Computed values

revPBE gives the (0001) corundum-type indium sesquioxide surface (4.9 Å film) a conduction band minimum below the vacuum level of 4.3 eV. Experiment gives In2O3 (Ia-3) an electron affinity of 4.45 eV.

LDA predicts that Sc3InN4 (space group Cmmm) has a length of lattice vector a of 6.289 angstrom, a lattice constant b of 8.988 angstrom and a cell parameter along the c axis of 3.172 angstrom.

GGA-PBEsol gives a neutral gallium vacancy in AlGa2N3 (space group Imm2, no. 44) (30-atom cell, from the pure elements) a formation energy of 7.6 eV.

GGA-PBEsol gives TiW2CN2 (space group P-6m2) a lowest zone-center optical phonon frequency (negative if imaginary) of 147.4 1/cm.

optB86b-vdW gives GeSn (space group P-3m1, no. 164) a computed band gap of 0.0 eV.

GGA-PBEsol gives the (001) surface of orthorhombic PtSi (space group Pnma) (5.9 Å film) an E_vac − EF of 4.8 eV. In experiments on PtSi (Pnma), the work function is 5.4 eV (approximate mid-value of reported values).

r²SCAN predicts that a 2D sheet of epsilon-gallium(II) selenide (2 layers) has a computed minimum vertical band gap of 1.966 eV. In experiments on bulk GaSe (ε, P-6m2), the smallest direct gap is 2.03 eV (single crystal, optical absorption).

GGA-PBE gives the (110) surface plane of niobium monophosphide (NbP) (space group I4_1md, no. 109) (5.9 Å film) an E_vac − EF of 3.8 eV.

PET-OMAD-S+D3(BJ) (machine-learned potential) gives zinc-blende carborundum an average volume per atom of 10 Å³ per atom. When SiC (F-43m) is measured, the volume is 10.35 Å³/atom (diffraction).

GGA-PBE gives the (010) surface of Sn2Sb2SeTe4 (space group Cm) (12.2 Å film) a conduction band minimum below the vacuum level of 4.1 eV.

r²SCAN predicts that the (100) GaMnNi2 surface (space group I4/mmm, no. 139) (3.7 Å film) has a density of states N(E) averaged over approximately EF ± 0.2 eV of 0.562 states/eV per atom, a near-EF spin polarization of -4.49 % and a largest local spin magnetic moment μ_spin of 4.119 Bohr magnetons.

LDA predicts that Al2GaIn3Sb6 (space group P3m1, no. 156) has a computed gap between the highest occupied and lowest unoccupied levels of 0.000 eV.

HSEsol predicts that the (11-20) GaInN4Y2 surface (space group R-3m, no. 166) (8.4 Å film) has an ionization potential of 4.3 eV.

PW91 gives an iron-for-cobalt substitution in Al5Co2 (space group C2/m, no. 12) (25% Fe) a density of states N(E) averaged over approximately EF ± 0.4 eV of 0.451 states/eV per atom.

GGA-PBE predicts that TaMoN2 (space group P-3m1) has a density of states N(E) averaged over approximately EF ± 0.2 eV of 0.385 states/eV per atom and an average Fermi velocity of 6.241 10⁵ m/s.

HSE06 gives the (100) surface of ZrTiO4 (space group I-4m2) (3.9 Å film) a conduction band minimum below the vacuum level of 3.0 eV.

PBE+D3(BJ) predicts that a 2D sheet of Bi2OS2 (space group P4/nmm, no. 129) (2 layers) has an ionization potential of 5.0 eV.

r²SCAN gives the (11-20) hexagonal hafnium diboride surface (7.8 Å film) an E_vac − EF of 4.3 eV. In experiments on HfB2 (P6/mmm), the work function is 3.83 eV.

GGA-PBEsol gives the (010) ZrGa2-type Al2Ti surface (6.0 Å film) a mean nearest-neighbour distance of 2.722 angstrom, a slab thickness d between the centres of the outermost atoms of 4.204 angstrom and a minimum atomic pair distance r_min of 2.677 angstrom.

r2SCAN+D3(BJ) predicts that neutral antisite selenium on the sulfur sublattice (site 1 of 3) in Hg8S3Se3Te2 (space group P3m1, no. 156) (48-atom cell, from the pure elements) (remark: doubtful: it includes the strain energy of another functional's geometry) has a formation energy of 0.1 eV.

GGA-PBEsol gives AlGaN2 (space group P3m1, no. 156) an average volume per atom of 11 Å³ per atom.

PET-MAD-S 1.6 (machine-learned potential) gives NNbTa (space group P4/nmm, no. 129) an average volume per atom of 13 Å³ per atom.

PBE+D4 predicts that the (110) HgO2Zn surface (space group Cmmm, no. 65) (12.2 Å film) (remark: doubtful: it includes the strain energy of another functional's geometry) has a surface formation energy of 0.4 J/m^2.

r²SCAN predicts that the (100) Cu3Ti-type Cu3Sn surface (4.3 Å film) has an E_vac − EF of 4.6 eV.